First-principles data

| crystal | symmetry | case | method | remark | result | expt. |
|---|---|---|---|---|---|---|
| C16H10HgN4S4 | C2 | (001) biaxial strain, ε = -2.4% | rVV10 | - | calculated bandgap energy 2.0 eV | - |
| CoNiW2P4 | P-3m1 | at 4.5 gigapascals | PET-OMat-S (machine-learned potential) | - | cell volume per atom 13 Å3/atom | - |
| zinc antimonate (ZnSb2O6) | C2/m | at 15 gigapascals | HSE06 | - | calculated bandgap energy 2.7 eV | ZnSb2O6 (tri-rutile, P42/mnm) at ambient pressure: band gap 3.38 eV (single crystal, optical absorption) |
| Kr | Fm-3m | at 8 GPa | M08-SO | - | calculated bandgap energy 10.8 eV | Kr (solid, Fm-3m) at ambient pressure: band gap 11.7 eV |
| B2 NiMn | Pm-3m | +1% uniaxial strain along [001] | WC | - | net magnetization 2.1 μB per atom | - |
| lanthanum lutetium oxide (LaLuO3) | Pm-3m | - | revTPSS | - | calculated minimum direct band gap 1.538 eV | LaLuO3 (perovskite, Pnma): optical gap 5.6 eV |
| Sc2AuAl4Ge2 | I4/mmm | - | PBEsol | - | density of electronic states g(E) within roughly 0.2 eV on either side of the Fermi level 0.391 states/eV per atom | - |
| Mg2Al2Se5 | P-3m1 | [1-100], [0001] shear strain component = +1.5% | r²SCAN | - | calculated minimum direct band gap 1.896 eV | - |
| zircon-type lutetium vanadate | I41/amd | (001) biaxial strain, ε = -1.5% | LAK | - | calculated bandgap energy 3.5 eV | unstrained LuVO4 (I41/amd): band gap 3.76 eV (optical absorption) |
| In5GaAl2Sb8 | Cm | - | PET-OMat-S (machine-learned potential) | doubtful: it relaxed to a cell whose proportions differ from the given one's by over 8% | compression modulus 50 GPa | - |
| Ca2CrP3 | P-1 | -1% biaxial strain in the (001) plane | PET-OMAD-S (machine-learned potential) | - | cell volume per atom 19 Å3/atom | - |
| diamond-cubic germanium | - | - | LAK | - | calculated bandgap energy 0.2 eV | - |
| Ba4Co | Pm-3m | - | HSE06 | - | cell volume per atom 48 Å3/atom | - |
| TiMnCo6 | P4/mmm | - | BEEF-vdW | doubtful | cell volume per atom 12 Å3/atom | - |
| WIrO4 | Cmmm | (100) biaxial strain, ε = -1% | r²SCAN | - | cell volume per atom 11 Å3/atom | - |
| CaPb2Te3 | Immm | [010] axis strained uniaxially by -0.5% | mBJ | - | calculated minimum direct band gap 1.830 eV | - |
| hafnium dioxide (HfO2) | Pa-3 | using the PtO2 cell parameters | M06-SX | doubtful | harmonic mean of the directional hole effective masses 0.925 m₀ | - |
| RuPtRhAl | F-43m | - | HSEsol | - | calculated bandgap energy 0.0 eV | - |
| Mo4Al3 | Fmmm | - | HSE06 | - | density of electronic states g(E) within roughly 0.2 eV on either side of the Fermi level 0.436 states/eV per atom | - |
| Zn3Al2S5Se | R3 | (0001) biaxial strain, ε = +2% | HSE06 | - | cell volume per atom 22 Å3/atom | - |
| Pt5CuP | P4/mmm | +1.5% biaxial strain in the (001) plane | vdW-DF-C09 | - | cell volume per atom 15 Å3/atom | - |
| Li2NbVS4 | P-6m2 | - | PBEsol | - | calculated bandgap energy 0.3 eV | - |
| Eu2Zn7Al | P-4m2 | +2% uniaxial strain along [110], other dimensions held | PBEsol | doubtful | density of electronic states g(E) within roughly 0.2 eV on either side of the Fermi level 1.190 states/eV per atom | - |
| Ag4Bi | C2/m | - | PBEsol | - | θD^el 166.8 K | - |